{"compound": "LaYGa2O6", "space_group": "No. 123", "system": "lattice fixed to that of LaYAl2O6", "method": "SevenNet-0 (machine-learned potential)", "Hill-averaged shear modulus GH [GPa]": 95.17, "polycrystalline Young's modulus (Hill) [GPa]": 255.1, "C11 [GPa]": 415.9, "C12 [GPa]": 194.5, "C13 [GPa]": 186.3, "C33 [GPa]": 426.8}
{"compound": "B2 TiCo", "method": "PET-OMat-S (machine-learned potential)", "Hill-averaged shear modulus GH [GPa]": 61.78, "polycrystalline Young's modulus (Hill) [GPa]": 162.6, "C11 [GPa]": 221.6, "C12 [GPa]": 109.7, "C44 [GPa]": 66.01, "Poisson's ratio (Voigt–Reuss–Hill average)": 0.316, "measured": "shear modulus = 54 GPa, Young's modulus = 143 GPa, C11 = 203 GPa (rectangular parallelepiped resonance), C12 = 129 GPa (rectangular parallelepiped resonance), C44 = 68 GPa (rectangular parallelepiped resonance)"}
{"compound": "Y6ScInN8", "space_group": "No. 166", "method": "SevenNet-0+D3(BJ) (machine-learned potential)", "Hill-averaged shear modulus GH [GPa]": 82.94, "polycrystalline Young's modulus (Hill) [GPa]": 212.0, "C11 [GPa]": 274.2, "C12 [GPa]": 109.1, "C13 [GPa]": 99.27, "C33 [GPa]": 271.2}
{"compound": "Mg7S6Se", "space_group": "No. 44", "method": "PET-OMat-S (machine-learned potential)", "Hill-averaged shear modulus GH [GPa]": 18.78, "polycrystalline Young's modulus (Hill) [GPa]": 50.42, "Poisson's ratio (Voigt–Reuss–Hill average)": 0.343, "polycrystalline P-wave velocity [km/s]": 5.945, "S-wave velocity of the polycrystalline material [km/s]": 2.910, "Debye temperature from elastic constants [K]": 339.2}
{"compound": "Ba2CeSnO6", "space_group": "No. 123", "method": "MACE-MPA-0 (machine-learned potential)", "Hill-averaged shear modulus GH [GPa]": 60.71, "polycrystalline Young's modulus (Hill) [GPa]": 154.7, "C11 [GPa]": 198.8, "C12 [GPa]": 85.35, "C13 [GPa]": 66.49, "C33 [GPa]": 195.7}
{"compound": "BaSrZr2O6", "space_group": "Pmm2", "method": "rigid-ion Morse (force field)", "remark": "doubtful", "Hill-averaged shear modulus GH [GPa]": 101.7, "polycrystalline Young's modulus (Hill) [GPa]": 256.9, "Poisson's ratio (Voigt–Reuss–Hill average)": 0.263, "polycrystalline P-wave velocity [km/s]": 7.429, "S-wave velocity of the polycrystalline material [km/s]": 4.212, "Debye temperature from elastic constants [K]": 570.7}
{"compound": "Hf3ZrCAs3", "space_group": "Amm2", "method": "PET-OMAD-S (machine-learned potential)", "Hill-averaged shear modulus GH [GPa]": 73.18, "polycrystalline Young's modulus (Hill) [GPa]": 186.6}
{"compound": "TiNiGe half-Heusler", "method": "SevenNet-0+D3(BJ) (machine-learned potential)", "Hill-averaged shear modulus GH [GPa]": 34.33, "polycrystalline Young's modulus (Hill) [GPa]": 96.16, "C11 [GPa]": 211.7, "C12 [GPa]": 136.1, "C44 [GPa]": 32.19, "Poisson's ratio (Voigt–Reuss–Hill average)": 0.401}
{"compound": "NaIn5S8", "space_group": "No. 216", "method": "PBE", "Hill-averaged shear modulus GH [GPa]": 13.29, "polycrystalline Young's modulus (Hill) [GPa]": 36.76, "C11 [GPa]": 58.53, "C12 [GPa]": 49.16, "C44 [GPa]": 25.83}
{"compound": "Hf2TiNbO8", "space_group": "No. 3", "method": "CHGNet 0.3.0 (machine-learned potential)", "Hill-averaged shear modulus GH [GPa]": 24.16, "polycrystalline Young's modulus (Hill) [GPa]": 68.64, "Poisson's ratio (Voigt–Reuss–Hill average)": 0.420, "polycrystalline P-wave velocity [km/s]": 5.230, "S-wave velocity of the polycrystalline material [km/s]": 1.938, "Debye temperature from elastic constants [K]": 275.4}
{"compound": "Co3Cu2", "space_group": "Immm", "method": "MEAM (force field)", "Hill-averaged shear modulus GH [GPa]": 72.79, "polycrystalline Young's modulus (Hill) [GPa]": 191.0}
{"compound": "Hf2SiNb2N5", "space_group": "No. 71", "method": "SevenNet-0 (machine-learned potential)", "Hill-averaged shear modulus GH [GPa]": 91.24, "polycrystalline Young's modulus (Hill) [GPa]": 234.2, "Poisson's ratio (Voigt–Reuss–Hill average)": 0.283, "polycrystalline P-wave velocity [km/s]": 5.495, "S-wave velocity of the polycrystalline material [km/s]": 3.022, "Debye temperature from elastic constants [K]": 455.8}